* BaYCuTeSe<sub>2</sub> (Cmcm): r2SCAN+rVV10 (remark: elastically unstable) elastic constant (C44) -17.9 GPa, elastic constant (C55) 26.9 GPa, elastic constant (C66) 37.4 GPa
* C<sub>3</sub>H<sub>4</sub>CuN<sub>3</sub>S (P2<sub>1</sub>/c): r2SCAN+rVV10 elastic constant (C46) 2.8 GPa
* Na4Ge2Se5 (P-1): r2SCAN+rVV10 elastic constant (C24) -0.9 GPa, elastic constant (C25) 2.2 GPa, elastic constant (C26) -0.2 GPa, elastic constant (C34) -0.2 GPa, elastic constant (C35) -3.2 GPa, elastic constant (C36) 3.4 GPa
* NaEuAsS<sub>4</sub> (Ama2): r2SCAN elastic constant (C44) 17.7 GPa, elastic constant (C55) 17.6 GPa, elastic constant (C66) 15.3 GPa
* MgHfAgAu (F-43m): r2SCAN elastic constant (C11) 148 GPa, elastic constant (C12) 108 GPa, elastic constant (C44) 64.8 GPa
* Y2GeS (R-3m): r2SCAN elastic constant (C11) 128 GPa, elastic constant (C12) 45.5 GPa, elastic constant (C13) 48.4 GPa, elastic constant (C33) 130 GPa, elastic constant (C44) 64.2 GPa, elastic constant (C14) 13.2 GPa
* Ta<sub>3</sub>W<sub>4</sub>Mo<sub>2</sub> (P-3m1): r2SCAN elastic constant (C11) 403 GPa, elastic constant (C12) 198 GPa, elastic constant (C13) 206 GPa, elastic constant (C33) 404 GPa, elastic constant (C44) 120 GPa, elastic constant (C14) 21.6 GPa
* Ti<sub>2</sub>Cu<sub>3</sub> (I4/mmm): r2SCAN elastic constant (C11) 183 GPa, elastic constant (C12) 134 GPa, elastic constant (C13) 127 GPa, elastic constant (C33) 185 GPa, elastic constant (C44) 78.3 GPa, elastic constant (C66) 115 GPa
* NiPt (P1): r2SCAN elastic constant (C44) 91.1 GPa, elastic constant (C55) 82.8 GPa, elastic constant (C66) 81.3 GPa, elastic constant (C14) 8.9 GPa, elastic constant (C15) 21.5 GPa, elastic constant (C16) -5.6 GPa
* CsGaSe<sub>3</sub> (P2<sub>1</sub>/c): r2SCAN+rVV10 elastic constant (C11) 22.7 GPa, elastic constant (C12) 10.4 GPa, elastic constant (C13) 9.7 GPa, elastic constant (C22) 28.4 GPa, elastic constant (C23) 9.4 GPa, elastic constant (C33) 28.3 GPa
* BaSm<sub>2</sub>FeS<sub>5</sub> (I4/mcm): r2SCAN elastic constant (C11) 114 GPa, elastic constant (C12) 50.3 GPa, elastic constant (C13) 42.4 GPa, elastic constant (C33) 122 GPa, elastic constant (C44) 39.8 GPa, elastic constant (C66) 44.1 GPa
* AuSc6Se5 (C2/m): r2SCAN elastic constant (C11) 141 GPa, elastic constant (C12) 42.1 GPa, elastic constant (C13) 53.9 GPa, elastic constant (C22) 141 GPa, elastic constant (C23) 55.0 GPa, elastic constant (C33) 127 GPa
* hcp Os: r2SCAN elastic constant (C11) 786 GPa, elastic constant (C12) 240 GPa, elastic constant (C13) 235 GPa, elastic constant (C33) 889 GPa, elastic constant (C44) 274 GPa [observed: C11 749.5 GPa (single crystal, 300 K), C12 229.9 GPa (single crystal, 300 K), C13 217.8 GPa (single crystal, 300 K), C33 819.9 GPa (single crystal, 300 K), C44 259.2 GPa (single crystal, 300 K)]
* FeGe<sub>2</sub>O<sub>4</sub> (Imma): r2SCAN+U elastic constant (C11) 160 GPa, elastic constant (C12) 79.5 GPa, elastic constant (C13) 122 GPa, elastic constant (C22) 252 GPa, elastic constant (C23) 117 GPa, elastic constant (C33) 259 GPa
* CoRe<sub>2</sub>O<sub>8</sub>·4H<sub>2</sub>O (P-1): r2SCAN+U+rVV10 elastic constant (C45) -1.7 GPa, elastic constant (C46) -3.2 GPa, elastic constant (C56) -0.8 GPa
* HgSbP (P3m1): r2SCAN+rVV10 elastic constant (C11) 88.1 GPa, elastic constant (C12) 19.2 GPa, elastic constant (C13) 27.6 GPa, elastic constant (C33) 40.3 GPa, elastic constant (C44) 15.5 GPa, elastic constant (C14) -16.4 GPa
* NiSiO<sub>3</sub> (C2/c): r2SCAN+U elastic constant (C44) 75.4 GPa, elastic constant (C55) 76.0 GPa, elastic constant (C66) 69.5 GPa, elastic constant (C15) 28.6 GPa, elastic constant (C25) 0.7 GPa, elastic constant (C35) -0.7 GPa
* AgHf<sub>4</sub>N<sub>3</sub> (R-3m): r2SCAN elastic constant (C11) 381 GPa, elastic constant (C12) 108 GPa, elastic constant (C13) 126 GPa, elastic constant (C33) 304 GPa, elastic constant (C44) 97.1 GPa, elastic constant (C14) -30.5 GPa
* ZnTe<sub>6</sub>O<sub>13</sub> (R-3): r2SCAN elastic constant (C15) -5.9 GPa
* (XeF<sub>2</sub>)(IF<sub>5</sub>) (I4/m): r2SCAN+rVV10 elastic constant (C11) 37.8 GPa, elastic constant (C12) 10.1 GPa, elastic constant (C13) 6.8 GPa, elastic constant (C33) 37.0 GPa, elastic constant (C44) 5.9 GPa, elastic constant (C66) 12.1 GPa
* Ta<sub>5</sub>Nb<sub>4</sub>Rh (P4/mmm): r2SCAN elastic constant (C11) 270 GPa, elastic constant (C12) 185 GPa, elastic constant (C13) 155 GPa, elastic constant (C33) 282 GPa, elastic constant (C44) 47.6 GPa, elastic constant (C66) 55.1 GPa
* Ti<sub>3</sub>O<sub>5</sub>F (P-1): r2SCAN+U elastic constant (C45) 15.5 GPa, elastic constant (C46) -4.1 GPa, elastic constant (C56) 17.2 GPa
* CdC<sub>2</sub>O<sub>4</sub>·3H<sub>2</sub>O (P-1): r2SCAN+rVV10 elastic constant (C24) -3.7 GPa, elastic constant (C25) 6.4 GPa, elastic constant (C26) -2.8 GPa, elastic constant (C34) -2.1 GPa, elastic constant (C35) 7.5 GPa, elastic constant (C36) -4.3 GPa
* Y<sub>5</sub>ZrAs<sub>6</sub> (C2/m): r2SCAN elastic constant (C44) 76.5 GPa, elastic constant (C55) 75.6 GPa, elastic constant (C66) 61.7 GPa, elastic constant (C15) -19.7 GPa, elastic constant (C25) 20.6 GPa, elastic constant (C35) 0.3 GPa